Compound & Symmetry & Case & Method & Result & lab value \\
\hline
InGa3N4 & Pm & - & DFT-PBE & lattice parameter along the a axis 5.384 Å; b lattice parameter 3.301 Å; c-axis lattice parameter 5.754 Å; mass density 6.172 g/cm^3; nearest-neighbor distance averaged over all atoms 1.985 Å; ∠(a, c) of the conventional cell 90.09 deg & - \\
tetragonal SRO & I4/mcm, #140 & - & DFT-PBEsol & lattice parameter along the a axis 5.489 Å; c-axis lattice parameter 7.911 Å; mass density 6.597 g/cm^3; nearest-neighbor distance averaged over all atoms 2.086 Å; smallest first-neighbour distance of strontium 2.533 Å; first-shell Sr bond distance (max.) 3.033 Å & SrRuO3 (orthorhombic perovskite, Pnma): density = 6518 kg/m³, or 6.518 g/cm³ \\
orthorhombic LiAlTi$_{2}$O$_{6}$ & Pmm2, #25 & pressure: 3 GPa & DFT-PBE & lattice parameter along the a axis 3.174 Å; b lattice parameter 8.343 Å; c-axis lattice parameter 4.520 Å; mass density 3.130 g/cm^3; nearest-neighbor distance averaged over all atoms 1.800 Å; smallest first-neighbour distance of titanium 1.687 Å & - \\
monoclinic La$_{8}$Rh$_{3}$Co$_{2}$C$_{12}$ & C2/m, #12 & - & DFT-PBE & lattice parameter along the a axis 28.04 Å; b lattice parameter 3.886 Å; c-axis lattice parameter 7.704 Å; ∠(a, c) of the conventional cell 90.50 deg & - \\
B4N2AsP & P1 & -1% uniaxial strain along [001] & DFT-PBEsol & lattice parameter along the a axis 3.284 Å; b lattice parameter 5.074 Å; c-axis lattice parameter 5.452 Å; mass density 3.641 g/cm^3; nearest-neighbor distance averaged over all atoms 1.619 Å; smallest first-neighbour distance of phosphorus 1.890 Å & - \\
trigonal W$_{3}$VS$_{7}$Se & P3m1, #156 & - & PBE+D3(BJ) & lattice parameter along the a axis 3.167 Å; c-axis lattice parameter 24.07 Å; mass density 7.194 g/cm^3; nearest-neighbor distance averaged over all atoms 2.402 Å; smallest first-neighbour distance of selenium 2.526 Å; first-shell Se bond distance (max.) 2.526 Å & - \\
BaSrHfSnO6 & P42/mmc & -4.5% biaxial strain in the (001) plane & DFT-PBEsol & lattice parameter along the a axis 5.542 Å; c-axis lattice parameter 8.482 Å; mass density 7.879 g/cm^3; nearest-neighbor distance averaged over all atoms 2.152 Å; smallest first-neighbour distance of hafnium 1.965 Å; first-shell Hf bond distance (max.) 2.121 Å & - \\
monoclinic In$_{2}$SbAsSeTe$_{5}$ & Pm, #6 & (001)-plane biaxial strain: -1% & PBE+D3(BJ) & lattice parameter along the a axis 7.115 Å; b lattice parameter 4.124 Å; c-axis lattice parameter 9.990 Å; mass density 6.669 g/cm^3; nearest-neighbor distance averaged over all atoms 2.880 Å; smallest first-neighbour distance of tellurium 2.772 Å & - \\
half-Heusler TiCoSb & F-43m & +1.2% biaxial strain in the (111) plane & DFT-PBE & lattice parameter along the a axis 5.918 Å; mass density 7.326 g/cm^3; nearest-neighbor distance averaged over all atoms 2.526 Å; smallest first-neighbour distance of cobalt 2.515 Å; first-shell Co bond distance (max.) 2.578 Å; out-of-plane strain ε$_{⊥}$ for the (111) orientation -0.964 % & unstrained TiCoSb (half-Heusler, MgAgAs type, F-43m): a = 5.882 Å (ceramic, 300 K, X-ray powder diffraction with Ge standard) \\
tetragonal ordered Li$_{2}$Zr$_{0.5}$Ti$_{0.5}$SiO$_{5}$ & P4mm, #99 & (001)-plane biaxial strain: +2.4% & DFT-PBEsol & lattice parameter along the a axis 6.748 Å; c-axis lattice parameter 4.216 Å; mass density 3.312 g/cm^3; nearest-neighbor distance averaged over all atoms 1.778 Å; smallest first-neighbour distance of titanium 1.708 Å; first-shell Ti bond distance (max.) 1.708 Å & - \\
rhombohedral ordered InAl$_{0.5}$Ga$_{0.5}$O$_{3}$ & R3, #146 & (0001)-plane biaxial strain: -2% & DFT-PBE & lattice parameter along the a axis 5.160 Å; c-axis lattice parameter 14.01 Å; mass density 6.514 g/cm^3; nearest-neighbor distance averaged over all atoms 1.957 Å; smallest first-neighbour distance of indium 2.111 Å; first-shell In bond distance (max.) 2.277 Å & - \\
orthorhombic boron nitride (BN) & Fmm2, #42 & - & rev-vdW-DF2 & lattice parameter along the a axis 2.514 Å; b lattice parameter 6.597 Å; c-axis lattice parameter 4.348 Å; mass density 2.286 g/cm^3; nearest-neighbor distance averaged over all atoms 1.450 Å & BN (phase not stated): density = 2.27 g/cm³ (theoretical full density, non-cubic form) \\